Simulation summary

Mg6SiSn2 (Immm) by MACE-MPA-0+D3(BJ) (machine-learned potential) => volume 23 Å³/atom
Al7BSb4As4 (Pm) by r2SCAN => volume 25 Å³/atom
Al2Ga2N3P (I-42m) by LDA => volume 13 Å³/atom
NiTc3 (Pm-3m) by PBEsol => volume 13 Å³/atom
CoFeNi2 (P4/mmm) by PBE => volume 11 Å³/atom
HfS3Sn (Pnma) by PBEsol => volume 23 Å³/atom [measured: volume 23.42 Å³/atom (diffraction)]
AsGa5P4 (I-4) by PBE => volume 21 Å³/atom
TiAl2 (I41/amd) by PET-OMAD-S (machine-learned potential) => volume 16 Å³/atom [measured: TiAl2 (Cmmm): volume 16.09 Å³/atom (diffraction)]
AcLa (P4/mmm) by r2SCAN+rVV10 => volume 40 Å³/atom
Al3Co3Ti2 (R3m) by EAM (force field) => volume 15 Å³/atom
RuRhGa2 (Fm-3m) by MACE-MPA-0 (machine-learned potential) => volume 14 Å³/atom
NbS4W (Cm) by PBE+D3(BJ) => volume 18 Å³/atom
PaSO (F-43m) by PBEsol => volume 18 Å³/atom
Bi3SbSe3Te3 (Cm) by PET-MAD-S 1.6+D3(BJ) (machine-learned potential) => volume 31 Å³/atom
Ag2BaS4Sn (I222) by r2SCAN => volume 25 Å³/atom [measured: volume 24.78 Å³/atom (diffraction)]
AuCuSn2 (P-3m1) by PBEsol => volume 20 Å³/atom
A-type Gd2O3 by PBEsol => volume 14 Å³/atom [measured: Gd2O3 (Ia-3): volume 15.80 Å³/atom (293 K, diffraction)]
cubic Ag2O by PBE+D3(BJ) => volume 18 Å³/atom [measured: volume 17.50 Å³/atom (diffraction)]
Cd4S3Te3Zn2 (C2) by PET-MAD-S 1.6+D3(BJ) (machine-learned potential) => volume 27 Å³/atom
Pd2GeSi (Pm) by PBEsol => volume 15 Å³/atom
Al2As3In2P (Pmm2) by PET-OMat-S (machine-learned potential) => volume 26 Å³/atom
CsCl-type BeNi by PBEsol => volume 9 Å³/atom
NiPS3 (C2/m) by PBE+D3(BJ) (remark: not the ground state) => volume 18 Å³/atom
TiIrBr6 (C2/c) by rev-vdW-DF2 => volume 27 Å³/atom
CGe4Si3 (P3m1) by rev-vdW-DF2 => volume 20 Å³/atom
As2Se3 (C2/m) by MACE-MPA-0+D3(BJ) (machine-learned potential) => volume 24 Å³/atom [measured: volume 23.13 Å³/atom (diffraction)]
GaTe (I4/mcm) by PBE => volume 29 Å³/atom [measured: GaTe (C2/m): volume 29.94 Å³/atom (diffraction)]
Mo2N6Ta3W (P3) by PET-OMat-S (machine-learned potential) => volume 11 Å³/atom
NiPt (R-3m) by CHGNet 0.3.0 (machine-learned potential) => volume 13 Å³/atom
Ce2O8SiSn (I-4m2) by PBE => volume 14 Å³/atom
t-HfO2 by PET-MAD-S 1.6 (machine-learned potential) => volume 11 Å³/atom [measured: HfO2 (P21/c): volume 11.53 Å³/atom (diffraction)]
C5SiTa6 (C2/m) by PBE => volume 12 Å³/atom